Computed values

* Zr2Fe3W [R-3m]: HSE net magnetic moment μ 1.00 Bohr magnetons per atom
* LaDyCo4B2C2 [Amm2, orthorhombic], periodic 1/1 multilayer: r²SCAN (remark: not the ground state) net magnetic moment μ 0.48 Bohr magnetons per atom
* Cs2MnCdBr6 [P-6m2, hexagonal], periodic 2/2 multilayer: DD-r²SCANH (remark: not the ground state) net magnetic moment μ 0.50 Bohr magnetons per atom
* UAsSe [P4/nmm, tetragonal]: GGA-PBEsol net magnetic moment μ 0.75 Bohr magnetons per atom; vs expt.: saturation moment per atom = 0.43 μB (4.2 K, spontaneous moment from easy-axis magnetisation)